First-principles data

Li₂LaGa in Fm-3m / RPBE+D3 / volume 21 Å³/atom
Mo in Im-3m / EAM (force field) / volume 16 Å³/atom; vs experiment: volume = 15.58 Å³/atom (diffraction)